DFT results

A neutral selenium-site vacancy (V_Se) (site 1 of 3) in Tl₂SiSe₃ (P1̄, #2) (36-atom cell) was studied in DFT-r2SCAN, where its calculated widest gap in the density of states around EF equals 1.767 eV and its calculated HOMO-LUMO gap equals 1.767 eV. When undoped Tl2SiSe3 (phase not stated) is measured, the band gap is 2.1 eV. Within r2SCAN+SOC, ordered Ba₂.₅Ca₀.₅Mg₂ (P4/mmm, #123) (remark: doubtful: it includes the strain energy of another functional's geometry) is found to have a heat of formation of 0.0 eV/atom. Within DFT-PBEsol, TaTi₂HfN₄ (P3m1, #156) is found to have an electronic DOS in a window of about ±0.4 eV centered on the Fermi energy of 0.365 states/eV per atom. Within BLYP, an ordered PbSe₀.₇₅Te₀.₂₅(100) slab (P2₁/m, #11) (10.1 Å film) (remark: doubtful: the cells may differ in a second way, such as a distortion that only some of them made, so their differences needn't come from the stated change) is found to have a conduction band minimum below the vacuum level of 3.1 eV. Ti substituting for V in V2Ru3 (I4/mmm) (1 in 10) was studied in DFT-PBEsol, where its electronic DOS in a window of about ±0.4 eV centered on the Fermi energy equals 0.890 states/eV per atom. A neutral Cl vacancy in Hg3As2Cl2 (P-1) (35-atom cell) was studied in rVV10 (remark: doubtful: the moment doesn't fit the electron count, so bands are partly filled on this k-mesh), where its M_tot per cell equals 0.500 μB and its maximum local spin moment equals 0.168 μB. a Cu₅Au(100) slab (Cmmm, #65) (5.5 Å film) was studied in rMS-RPBEl, where its electronic DOS in a window of about ±0.2 eV centered on the Fermi energy equals 0.406 states/eV per atom. Within DFT-r2SCAN, ruthenium on the cobalt site (Ru_Co) (site 2 of 2) in Co₄Zr₃Hf₃Si₆ (Amm2, #38) (1 in 12) is found to have a substitution energy of -0.3 eV. Co₅Si (P4/mmm, #123) was studied in DFT-r2SCAN (remark: doubtful: it includes the strain energy of another functional's geometry), where its heat of formation equals -0.1 eV/atom. Within PBEsol+DMFT, MnLi₂Br₂Cl₂ (Pmm2, #25) is found to have a largest local d moment surviving at long times in the paramagnet of 4.869 μB and a maximum instantaneous local moment of a d shell of 4.882 μB. Li substituting for Pd (4-fold site) in La2FePd3As4 (C222) (1 in 9) was studied in DFT-PBEsol (remark: not the ground state), where its cell parameter a equals 6.129 Å, its lattice parameter b equals 6.145 Å, its cell length c equals 9.890 Å, its mean dopant–neighbour distance over the 4 closest atoms equals 2.465 Å and its ΔV/V (per-atom volumes) equals -0.146 %. Within WC, sulfur on the oxygen site (S_O) (site 1 of 4) in Ga₄SrO₇ (C2/c, #15) (1 in 14) is found to have a calculated widest gap in the density of states around EF of 1.572 eV and a calculated HOMO-LUMO gap of 1.572 eV. Within MS-B86bl, a CoRuCaSi₂(100) slab (I4̄m2, #119) (8.0 Å film) is found to have a vacuum work function of 4.1 eV. Within MS-PBEl, a freestanding sheet of ReMoSe₄ (Pmmn, #59) (2 layers) is found to have a vacuum work function of 4.1 eV. Within DFT-PBEsol, Ge substituting for In (site 1 of 2) in MgIn2Se4 (I-4) (1 in 10) is found to have a substitution energy of 1.4 eV. LiBiBaSSe₂ (Cmcm, #63) was studied in DFT-PBEsol, where its calculated energy band gap equals 1.4 eV. Within DFT-PBEsol, Ag₂BaGeS₄ (I222, #23) is found to have a calculated energy band gap of 0.5 eV. Experimentally, Ag2BaGeS4 (I-42m) has an optical gap of 2.02 eV (at room temperature, by diffuse reflectance, on a polycrystalline sample). The (100) surface of InGa3Al2P6 (C2) (17.6 Å film) was studied in r2SCAN+D3(BJ)-ATM, where its conduction band minimum below the vacuum level equals 4.3 eV. a L12 Pd₃Mn(111) slab (Pm3̄m, #221) (4.4 Å film) was studied in MACE-MPA-0 (machine-learned potential), where its E_surf equals 1.3 J m-2. Bismuth on the selenium site (Bi_Se) in HgCd₂SeTe₂ (Cm, #8) (1 in 6) was studied in DFT-r2SCAN, where its calculated widest gap in the density of states around EF equals 0.209 eV and its calculated HOMO-LUMO gap equals 0.000 eV. an AgCaBa₄(110) slab (P4/mmm, #123) (11.6 Å film) was studied in DFT-HSE06 (remark: doubtful: it includes the strain energy of another functional's geometry), where its E_surf equals 0.3 J m-2. Br substituting for I (site 3 of 3) in LuSbI6 (C2) (1 in 24) was studied in DFT (LDA) (remark: doubtful: it includes the strain energy of another functional's geometry), where its substitution energy equals -0.4 eV. Within DFT-r2SCAN, titanium on the zirconium site (Ti_Zr) in Ru₃ZrC (Pm3̄m, #221) (1 in 8) is found to have an electronic DOS in a window of about ±0.4 eV centered on the Fermi energy of 0.312 states/eV per atom. Within GW (G0W0@r2SCAN), CdO (Pmmn) (remark: doubtful: the k-mesh, or the interpolation on it, may be too coarse) is found to have a calculated widest gap in the density of states around EF of 0.410 eV and a calculated HOMO-LUMO gap of 0.410 eV. Experiment gives CdO (Fm-3m) an optical gap of 2.5 eV.